Within HSE06, O₆Te₂TlY (space group P2₁/c, monoclinic) is found to have a computed min. direct gap of 4.02 eV.
the zinc beryllium sulfide ZnBe₂S₃ (space group Cmc2₁, orthorhombic) was studied in r²SCAN, where its V/N equals 16.0 Å3/atom.
the lithium gold sulfide Li₃AuS₂ (space group Ibam, orthorhombic) was studied in r2SCAN+rVV10, where its lowest zone-center optical phonon frequency equals 63 1/cm and its highest zone-centre vibrational frequency including the LO shift equals 435 1/cm.
the Tb-Cd compound TbCd₃ (space group P6₃/mmc, hexagonal) was studied in r²SCAN, where its V/N equals 23.2 Å3/atom. In the lab, TbCd3 (P63/mmc) shows a volume of 23.12 Å³/atom (diffraction).
the rubidium palladium platinum telluride Rb₂PdPt₂Te₄ (space group Fmmm, orthorhombic) was studied in evGW0 from PBE, where its lowest direct quasiparticle bandgap at the evGW₀ level equals 1.20 eV.
Within r²SCAN, the Li-Cd-Tl compound Li₂CdTl (space group Fm3̄m, cubic) is found to have a net magnetic moment μ of 0.00 μB per atom.
ThNBr (thorium nitride bromide) (space group P4/nmm, tetragonal) was studied in r2SCAN, of the electrons alone, at long wavelengths, where its optical anisotropy Δn equals 0.187 and its optical index n equals 2.389.
the rubidium tin phosphide Rb₂SnP₂ (space group Ibam, orthorhombic) (temperature: 300) was studied in Boltzmann equation in PET-MAD, on a structure that the potential relaxed and DFT didn't, where its off-diagonal fraction κOD/κL at 300 K (phonon Boltzmann transport, MLFF) equals 13 %, its proportion of heat-carrying phonon scattering due to 4-phonon interactions at 300 K (Peierls-Boltzmann equation, machine-learning force field) equals 17 % and its MFP below which phonons contribute 50% of κ_lat at 300 K (ML potential, BTE) equals 6.0 nm.
Lu2(CN2)Br4 (space group C2/m) was studied in r2SCAN+D4, where its lowest zone-center optical phonon frequency equals 51 1/cm and its highest zone-centre vibrational frequency including the LO shift equals 2076 1/cm.
Within r2SCAN+rVV10, Lu2RhCl2 (space group P-3m1) is found to have a ΔHf of -1.68 eV/atom.
Within r²SCAN, PSiTa₄ (space group P4/mcc, tetragonal) is found to have a ΔHf of -0.65 eV/atom.
sphalerite zinc telluride (start: PBE) was studied in G₀W₀@PBE, where its lowest direct quasiparticle gap from PBE-based G₀W₀ equals 2.35 eV and its direct–fundamental QP gap difference E_dir − Eg (single-shot GW starting from PBE) equals 0.00 eV. In experiments on it, the band gap is 2.3 eV (zincblende).
Within HSE06, KICl₄ (potassium tetrachloroiodate) (space group I4/mcm, tetragonal) is found to have a computed min. direct gap of 3.44 eV.
the sodium chromium selenide NaCrSe₂ (space group R3̄m, rhombohedral) was studied in r²SCAN, where its crystal density equals 4.67 g/cc, its formation energy with respect to competing phases equals -95 meV/atom and its atomization energy per atom equals 3.51 eV/atom.
Within r²SCAN, Ti2Hg5C (space group P-3m1) is found to have a net magnetic moment μ of 0.00 μB per atom.
Within r²SCAN, ilmenite sodium bismuthate is found to have an electron Fröhlich coupling constant α of 1.45, a binding energy of the large electron polaron of 83.3 meV, an average energy of the polar LO modes of 57 meV, a high-frequency dielectric constant ε∞ used in the polaron model of 4.02 and a static dielectric constant used in the polaron calculation of 9.6.
Within PBEsol, the barium molybdenum phosphide BaMo₂P₂ (space group Immm, orthorhombic) is found to have a logarithmically averaged phonon energy ħω_log of 17.9 meV and a λep⟨(ħω)²⟩ of 160 meV².
As₆O₂₄SrZr₄ (space group R3̄, rhombohedral) was studied in r²SCAN (remark: without LO-TO splitting), where its top zone-centre optical mode equals 1000 1/cm.
ZrTe2Br2 (space group C2/m) was studied in r2SCAN+rVV10, where its average electron effective mass equals 0.32 mₑ.
the platinum tin fluoride PtSnF₆ (space group R3̄, rhombohedral) was studied in r2SCAN+rVV10, where its net magnetic moment μ equals 0.00 μB per atom.
CaLa₂S₄ (calcium lanthanum sulfide) (space group I4̄2d, tetragonal) was studied in DD-r2SCANH with spin-orbit coupling, where its Eg^dir − Eg (DD-r2SCANH) equals 0.00 eV.
the lithium tin arsenide Li₂SnAs₂ (space group I4̄2d, tetragonal) was studied in r²SCAN, where its V/N equals 23.1 Å3/atom.
Within linear response in r2SCAN, the Na-Au-Sn compound Na₂Au₃Sn (space group R3̄m, rhombohedral) is found to have an electron-phonon coupling strength of 0.44.
the zinc gold oxide ZnAu₂O₄ (space group I4₁/a, tetragonal) was studied in r²SCAN, where its V/N equals 12.0 Å3/atom.